Crystal & Symmetry & System & Functional & Remark & Result & observed \\
\hline
As2S3 & - & sheet & PBE & doubtful & lattice constant a 4.584 Å & - \\
tantalum niobium nitride TaNbN$_2$ & P-6m2 & - & PBE & - & elastic constant C44 224.8 GPa; Poisson's ratio (Hill average) 0.217; longitudinal speed of sound in a polycrystal 7.422 km/s; transverse speed of sound in a polycrystal 4.463 km/s; elastic Debye temperature 662.0 K & - \\
Hf2S3Se & P3m1 & under -1.5% of biaxial strain in the (0001) plane & HSE06 & - & calculated widest gap near the Fermi level 0.944 eV; calculated gap between filled and empty levels 0.944 eV & - \\
intermetallic NiRu & P4/mmm & (110) surface plane, 9.0 Å thick & RPBE & doubtful: it includes the strain energy of another functional's geometry & surface energy 2.40 J/m² & - \\
Ga$_2$NAs & R3m & substitutional S on the N site, 1/7 substitution & PBEsol & - & substitution energy -1.20 eV & - \\
zinc telluride & F-43m & substitutional Se on the Te site, 1/16 substitution & SevenNet-0 (machine-learned potential) & - & substitution energy -0.33 eV & - \\
HfSSe & P2$_1$/m & 2D slab, 1L nanosheet & HSEsol & - & electron affinity 4.95 eV & - \\
RbBiO3 & Pm-3m & - & PBEsol & - & density of states within about 0.4 eV of the Fermi level 0.318 states/eV per atom; shear modulus (Hill average) 71.72 GPa; Young's modulus (Hill average) 169.8 GPa; elastic constant C11 226.3 GPa; elastic constant C12 21.16 GPa; elastic constant C44 56.26 GPa & - \\
Al2NP & P3m1 & (11-20) surface, 8.7 Å film & PBEsol & - & ionization potential 5.08 eV & - \\
Ca$_3$VCAs$_2$ & P-6m2 & substitutional Lu on the vanadium site, 1/4 substitution & PBEsol & - & lattice constant a 3.799 Å; lattice constant c 12.64 Å; mean distance from the doped site to its 3 nearest neighbours 2.423 Å; change in volume per atom 4.359 % & - \\
BiSb$_3$S$_3$Te$_3$ & Cm & 2D slab, 1L nanosheet & PBEsol+D3(BJ) & doubtful & ionization potential 5.76 eV & - \\
Cd4SeS3 & P-43m & - & SCAN & - & volume 26.0 Å³ per atom & - \\
Hf2SSe3 & P3m1 & under -2% of biaxial strain in the (0001) plane & HSE06 & - & calculated widest gap near the Fermi level 0.593 eV; calculated gap between filled and empty levels 0.593 eV & unstrained Hf2SSe3 (alloy, P-3m1): band gap 1.35 eV (300 K, optical absorption edge) \\
Sb$_2$Se$_2$Te & R3m & substitutional Cl on the Te site, biaxial ε$_∥$ = +2% on (0001), doping level 1/7 & PBEsol+D3 & doubtful & calculated widest gap near the Fermi level 0.254 eV; calculated gap between filled and empty levels 0.000 eV & - \\
TaNbC2 & P-3m1 & - & PBEsol & - & volume 11.6 Å³ per atom & - \\
aluminum gallium telluride Al$_3$GaTe$_4$ & I422 & - & PBEsol & - & volume 26.4 Å³ per atom & - \\
YSc$_2$InGa$_2$N$_6$ & Cm & - & r2SCAN & doubtful: the cell and its end members may not have kept one structure & energy of mixing from Sc3InGa2N6 and Y3InGa2N6 in the Cm structure 28.17 meV/atom & - \\
molybdenum rhenium sulfide MoReS$_4$ & - & 2D slab, at an in-plane biaxial strain of +1.6% & r2SCAN & - & density of states within about 0.4 eV of the Fermi level 0.424 states/eV per atom & - \\
tin germanide SnGe$_2$ & P-3m1 & substitutional Sb on the Sn site, 1/8 substitution & PET-OMat-S (machine-learned potential) & - & substitution energy 0.05 eV & - \\
TaNbCS$_2$ & - & 2D slab & rev-vdW-DF2 & - & density of states within about 0.4 eV of the Fermi level 0.283 states/eV per atom & - \\
Cs$_2$FI & P4/mbm & - & PET-MAD-S 1.6+D3(BJ) (machine-learned potential) & - & bulk modulus 13 GPa & - \\
TiSnSe4 & P2/m & - & PBE+D3(BJ) & - & density of states within about 0.2 eV of the Fermi level 0.295 states/eV per atom & - \\
Ca$_6$Pb$_2$NSe & Fm-3m & substitutional S on the Se site, 1/4 substitution & SevenNet-0 (machine-learned potential) & - & substitution energy -0.71 eV & - \\
ilmenite-type nickel(II) titanate & - & (0001) surface plane, 13.6 Å thick & r2SCAN & not the ground state & largest spin moment on one atom 1.609 μB & - \\